Simulation summary

[GW (G₀W₀@PBE)] anatase titanium dioxide (#141): theoretical energy gap = 3.58 eV [observed: band gap 3.2 eV (anatase, bulk value)]
[r2SCAN] tetragonal Ti2CN (#123), +1.6% [100] uniaxial strain: theoretical energy gap = 0.00 eV
[PBE] tetragonal SrHfBi2Sb4 (#123), (001) in-plane biaxial strain of +3%: theoretical energy gap = 0.00 eV
[revPBE] orthorhombic Fe2PtNiB2 (#42): theoretical energy gap = 0.00 eV
[GW (G₀W₀@PBE)] wurtzite SiGe (P63mc): theoretical energy gap = 0.80 eV [observed: Si0.5Ge0.5 (alloy, amorphous): optical gap 1.45 eV (film, hydrogenated a-Si,Ge:H, about 50 at.% Ge, glow discharge, Tauc plot)]
[PBE] zinc-blende ZnS (F-43m): theoretical energy gap = 2.22 eV [observed: band gap 3.68 eV (cubic, 298 K)]
[r2SCAN+rVV10] monoclinic KLiH2O2 (#6): theoretical energy gap = 3.42 eV
[HSE06] tetragonal Ba2SnTiO6 (#123), under 6 GPa pressure: theoretical energy gap = 3.32 eV
[LDA] monoclinic CdZn2O3 (#8), +2% [010] uniaxial strain (remark: doubtful: the gap is so narrow that the bands may be crossed or inverted): theoretical energy gap = 0.14 eV
[r2SCAN] tetragonal ordered Ta0.5Nb0.5Ru3 (#123): theoretical energy gap = 0.00 eV
[r2SCAN] BiSbS3, freestanding sheet, strained -1.6% along both in-plane axes: theoretical energy gap = 1.25 eV
[PBE0@PBE] monoclinic Sr2CP2Cl2 (#12), -3% biaxial strain parallel to (001), zero out-of-plane strain: theoretical energy gap = 2.77 eV
[TPSS] orthorhombic Hf2TiNbN4 (#74), Imma chemical order, 62% hetero-pairs: theoretical energy gap = 0.00 eV
[HSE06@PBE] Sn3PtSe8 (C2/m), +1% biaxial strain in the (001) plane: theoretical energy gap = 0.94 eV
[AM05] tetragonal WCrO6 (#123): theoretical energy gap = 0.00 eV
[HSE06] InGa3Al2P2As4 (P1), P1 order with 36% unlike pairs: theoretical energy gap = 1.94 eV
[r2SCAN] TaSi2C3 (P3m1), +1% biaxial strain in the (0001) plane, other dimensions held: theoretical energy gap = 0.00 eV
[LAK] hexagonal tantalum arsenide (#189): theoretical energy gap = 0.00 eV
[GW (G₀W₀@PBE)] B2 cesium bromide, under 2 GPa pressure: theoretical energy gap = 6.83 eV [observed: CsBr (Pm-3m) at ambient pressure: band gap 7.3 eV]
[HSE06@PBE] trigonal ordered ZnS0.5Se0.5 (#156), P3m1 chemical order, 25% hetero-pairs: theoretical energy gap = 2.55 eV
[HSE06@PBE] Li2TaNbO6 (P4/m): theoretical energy gap = 3.92 eV
[HSE06] trigonal Sn6C5Ge (#157): theoretical energy gap = 0.87 eV
[GFN1-xTB (tight binding)] 4H-silicon carbide, under 9 GPa pressure: theoretical energy gap = 2.41 eV [observed: SiC (4H, P63mc) at ambient pressure: band gap 3.26 eV (300 K)]
[PBEsol] tetragonal HfZrSi2O8 (#119), -4.5% biaxial strain parallel to (001), zero out-of-plane strain: theoretical energy gap = 5.25 eV
[vdW-DF2] Al2GaP3 (Imm2): theoretical energy gap = 1.92 eV
[HSE06@PBE] trigonal BAlN2 (#156): theoretical energy gap = 5.01 eV
[PBEsol] orthorhombic ordered Ge0.25Si0.75O2 (#42): theoretical energy gap = 4.77 eV
[PBE0] tetragonal SnPbS2 (#129), lattice fixed to that of SnPbSe2: theoretical energy gap = 1.58 eV [observed: unstrained SnPbS2 (Pnma): optical gap 1.05 eV]
[HSE06] CsInCl4 (P42/nmc), at 8 GPa: theoretical energy gap = 4.88 eV
[PBEsol] monoclinic InAuAlAs3 (#8): theoretical energy gap = 0.00 eV
[GW (G₀W₀@PBE)] rutile germanium dioxide (#136), sheared by +3.38% between the [110] and [001] axes: theoretical energy gap = 3.63 eV [observed: unstrained GeO2 (rutile, P42/mnm): band gap 4.6 eV]
[HSE06] ZrBeSi (P63/mmc): theoretical energy gap = 0.00 eV